- trigonal caesium antimony bromide (P$\bar{3}$m1): r²SCAN average volume per atom 39 Å³ per atom; vs lab value: volume = 37.80 Å³/atom (diffraction)